DFT results

Within SevenNet-0 (machine-learned potential), NbMo in Amm2 (remark: without LO-TO splitting) is found to have a top optical phonon of 196 cm-1.

Within HSE06, trigonal HfSn2O6 in P-31m (+2.4% uniaxial strain along [0001]) (remark: without LO-TO splitting) is found to have a top optical phonon of 725 cm-1.

Within r²SCAN, monoclinic Lu2Hf2O7 in C2/m (on the lattice of La2Hf2O7) (remark: without LO-TO splitting) is found to have a top optical phonon of 736 cm-1.

rhombohedral Lu3InS6 in R3 was studied in SevenNet-0 (machine-learned potential) (remark: without LO-TO splitting), where its top optical phonon equals 321 cm-1.

Within r²SCAN, stannite Cu2HgGeS4 in I-42m (+0.5% biaxial strain in the (110) plane) (remark: without LO-TO splitting) is found to have a top optical phonon of 369 cm-1.

trigonal BaMgAu2Al2 in P-3m1 was studied in r²SCAN (remark: without LO-TO splitting), where its top optical phonon equals 296 cm-1.

tetragonal BeCuAgGeS4 in I-4 was studied in r²SCAN (remark: without LO-TO splitting), where its top optical phonon equals 533 cm-1.

Within PBEsol, Ba4Ge2SeS7 in P1 (remark: without LO-TO splitting) is found to have a top optical phonon of 396 cm-1.

Within HSE06, Sr2CuO2F2 in I4/mmm (remark: without LO-TO splitting) is found to have a top optical phonon of 610 cm-1.

Within r2SCAN+rVV10, monoclinic TaGaSCl4 in C2 (remark: without LO-TO splitting) is found to have a top optical phonon of 492 cm-1.

cubic AgInC4N4 in P-43m (at 1.5 GPa) was studied in r²SCAN (remark: without LO-TO splitting), where its top optical phonon equals 2298 cm-1.

TiSi2-type RuAl2 (-0.75% uniaxial strain along [010]) was studied in HSE06 (remark: without LO-TO splitting), where its top optical phonon equals 479 cm-1.

Within rVV10, CaAgSeCl in R-3m (-1.5% biaxial strain in the (0001) plane) (remark: without LO-TO splitting) is found to have a top optical phonon of 251 cm-1.

Within r²SCAN, 4H-SiC in P63mc (+1.5% shear strain between [0001] and [1-100]) (remark: without LO-TO splitting) is found to have a top optical phonon of 929 cm-1. When unstrained SiC (3-layer polytype, F-43m) is measured, the highest zone-centre phonon is 795 cm⁻¹ (Raman).

Within PBEsol, orthorhombic ordered Cd0.5Zn0.5S0.5Se0.5 in Pmm2 (remark: without LO-TO splitting) is found to have a top optical phonon of 269 cm-1.

Within PBEsol, hexagonal Ru5Ni in P-6m2 (remark: without LO-TO splitting) is found to have a top optical phonon of 275 cm-1.

tetragonal PbHg4Se4Te in I-4m2 was studied in r²SCAN (remark: without LO-TO splitting), where its top optical phonon equals 160 cm-1.

YAu2Si2 in I4/mmm (on the lattice of YCu2Si2) was studied in PET-OMat-S (machine-learned potential) (remark: without LO-TO splitting), where its top optical phonon equals 626 cm-1.

Within PBEsol, Ti4Te3Se in C2 (remark: without LO-TO splitting) is found to have a top optical phonon of 286 cm-1.

rhombohedral Ga5Al2P4As3 in R3m was studied in PBEsol (remark: without LO-TO splitting), where its top optical phonon equals 441 cm-1.

powellite (CaMoO4) (+2% uniaxial strain along [001], other dimensions held) was studied in PBEsol (remark: without LO-TO splitting), where its top optical phonon equals 876 cm-1. Experiment gives unstrained CaMoO4 (scheelite, I41/a) a highest zone-centre phonon of 880 cm⁻¹ (powder, Raman).

rhombohedral ordered Mg0.25Zn0.75S0.75Se0.25 in R3m was studied in PBEsol (remark: without LO-TO splitting), where its top optical phonon equals 355 cm-1.

Within PBEsol, monoclinic Rb2HfBr4I2 in C2/m (remark: without LO-TO splitting) is found to have a top optical phonon of 196 cm-1.

tetragonal CaPtSn2Si in I4mm was studied in PET-OMat-S (machine-learned potential) (remark: without LO-TO splitting), where its top optical phonon equals 383 cm-1.